First-principles data

[derived from the RPA on the spins' coupling (on r²SCAN+U's orbitals)] MnSiO3 (manganese metasilicate) in #148: EFM − E_AFM for the lowest antiparallel configuration (RPA) = 65 meV per magnetic atom
[r²SCAN] WC in Fm-3m: volume per atom = 10.4 Å³ per atom; vs observed: WC (P-6m2): volume 10.32 Å³/atom (diffraction)
[HSE06] Cd4Fe6Te13 in #217: theoretical min. direct gap = 1.18 eV, theoretical Eg (with SOC) = 1.11 eV
[r²SCAN] Cu13Si12O12 in #21, treated as non-magnetic: D_calc = 4.51 g/cc, crystal binding energy relative to isolated atoms = 5.19 eV/atom, Fermi-level density of states = 0.149 per eV per atom
[r²SCAN+rVV10] Heusler Pd2TiSn in Fm-3m: volume per atom = 16.3 Å³ per atom
[r²SCAN] Mn4Tl3As4 in #139: shear modulus μ = 10 GPa, Young's modulus of elasticity = 26 GPa
[r²SCAN] YHf3N3 in #166: ΔE vs. competing phases = 10 meV atom⁻¹, Fermi-level density of states = 0.31 per eV per atom
[r²SCAN] Co3MoN4 in #215: E_form = -0.10 eV/atom
[a learned potential, on a structure that the potential relaxed and DFT didn't] MnGaO3 in R3m: volume of the MLFF-optimized structure without DFT optimization = 10.16 Å³ per atom, E_f (MLIP energy and geometry, not DFT-relaxed) = -2.000 eV/atom, ML-potential decomposition energy (negative if stable, structure relaxed by the potential and not by DFT) = 160 meV atom⁻¹
[r²SCAN] MnAuSi2 in #123: D_calc = 9.64 g/cc, ΔE vs. competing phases = 86 meV atom⁻¹, crystal binding energy relative to isolated atoms = 4.11 eV/atom, Fermi-level density of states = 0.22 per eV per atom
[r²SCAN] MnFe3B4 in #6: compression modulus = 216 GPa
[r²SCAN] Mn2CuAl3 in #12, (11-2) surface plane: vacuum work function = 4.46 eV
[r²SCAN] K4LiSn2N3 in P21: D_calc = 2.71 g/cc, ΔE vs. competing phases = 43 meV atom⁻¹, crystal binding energy relative to isolated atoms = 2.84 eV/atom
[r²SCAN] wurtzite MnO in P63mc, (21-30) surface: surface energy per unit area = 1.03 J/m²
[r²SCAN] BiRu2O7 in #24: E_form = -0.98 eV/atom
[r²SCAN] Zr2Mo2Si in P-1: D_calc = 7.48 g/cc, ΔE vs. competing phases = 59 meV atom⁻¹, crystal binding energy relative to isolated atoms = 5.93 eV/atom, Fermi-level density of states = 0.51 per eV per atom